DFT results

GaAuMg₂S₄ [I4̄2m] was studied in HSE06, where its atomic volume equals 21.9 Å³ per atom. Within SevenNet-l3i5 (machine-learned potential), Sc2YAlN4 [P3m1] (remark: without LO-TO splitting) is found to have a maximum zone-center phonon frequency (no LO-TO splitting) of 677 cm⁻¹. Within SevenNet-l3i5 (machine-learned potential), Pt₂TiLaGe₂ [P3̄m1] is found to have a formation energy per atom of -0.96 eV/atom. YCd₂SbO₆ [R3] was studied in vdW-DF3-opt2, where its electron effective mass equals 0.28 m_e. In₂Bi₂S₅O [P1] (-0.75% biaxial strain in the (010) plane) was studied in r2SCAN+SOC, where its atomic volume equals 23.4 Å³ per atom. SnMn₂S₄ [Cmmm] was studied in PBEsol+DMFT, where its largest local d moment surviving at long times in the paramagnet equals 4.783 μB and its instantaneous d-shell moment (maximum over sites) equals 4.806 μB. Y5InN6 [P2/m] was studied in HSE06, where its formation energy per atom equals -1.48 eV/atom. When unstrained VS (Pnma) is measured, the volume is 14.11 Å³/atom (diffraction). MnP-type vanadium monosulfide (-0.5% biaxial strain in the (001) plane) was studied in HSE06, where its atomic volume equals 13.2 Å³ per atom.